First-principles data

At the r²SCAN level, the (010) surface of RuIrO4 in Cmmm (9.5 Å film) shows a work function φ of 5.98 eV.
At the vdW-DF-cx level, the point defect Pb_{Ga} in BaSr2GaO4F in I4/mcm (sublattice concentration 1/4) shows a net μ_spin per cell of 1.003 μ_B and a highest spin magnetic moment among all atomic sites of 0.157 μ_B.
Experiment gives bulk Rh2S3 (Pbcn) a band gap of 0.8 eV (300 K, thermal activation). According to HSE, a (0 1 0) slab of bowieite (Rh2S3) (t_film = 6.0 Å) has a calculated minimum direct band gap of 0.503 eV.
According to WC, the neutral point defect As_{Sc} (next to 4 As and 2 Se) in Sc2AsSe in P4/mmm (32-site supercell, all Δμ = 0 relative to the elemental phases) (remark: doubtful: it includes the strain energy of another functional's geometry) has an energy of formation of 4.57 eV.